First-principles data

compound & symmetry & case & experimental value & theory & remark & result \\
\hline
half-Heusler TiNiSb & - & - & volume 16.92 Å³/atom (diffraction) & vdW-DF3-opt2 & - & volume 17 Å^3/atom \\
tetragonal LaC2 & - & - & a = 3.939, c = 6.579 Å & optB88-vdW & - & a-axis lattice constant 3.941 Å; c lattice constant 6.574 Å \\
PbVO2(SeO3)F & Pbca & on the r2SCAN structure & - & HSE06 with spin-orbit coupling & - & calculated direct band gap 4.00 eV \\
delta-AlO(OH) & Pmn21, orthorhombic & - & AlO(OH) (boehmite, Cmcm): formation enthalpy -983.57 kJ/mol, or -2.5485 eV/atom (298 K) & PBE+D3 & - & E_form -2.3 eV/atom \\
Ba2GaSe4 & P21/c, monoclinic & - & - & vdW-DF-cx & - & E_form -1.5 eV/atom \\
Na2SrGeS4 & R3c, rhombohedral & - & - & DFT-PBEsol & - & E_form -1.2 eV/atom \\
ZnO & - & - & formation enthalpy -83.2 kcal/mol, or -1.8 eV/atom (wurtzite) & vdW-DF-cx & - & E_form -1.5 eV/atom \\
Li2Pd3B & P4332, cubic & - & - & vdW-DF-cx & - & E_form -0.4 eV/atom \\
Cu2O(SO4) & C2/m, monoclinic & - & a = 9.355, b = 6.312, c = 7.628 Å (monoclinic dolerophanite, C2/m setting, x-ray diffraction, on the paper's own axes) & DFT-r2SCAN & - & a-axis lattice constant 9.369 Å; b 6.315 Å; c lattice constant 7.661 Å; unit-cell angle β 122.49 ° \\
colquiriite LiCaAlF6 & - & - & - & r2SCAN+rVV10 & - & elastic modulus C33 114 GPa; elastic modulus C44 55.9 GPa; elastic modulus C66 40.1 GPa \\
alpha-BeO & - & - & zone-centre LO phonon 1097 cm⁻¹ (wurtzite (bromellite), E1) & B3LYP & the highest of several in any direction & longitudinal optical phonon frequency at the Γ point 1108 cm⁻¹ \\
antifluorite Li2Te & Fm-3m & - & formation enthalpy -85 kcal/mol (298 K) & optB88-vdW & - & E_form -1.1 eV/atom \\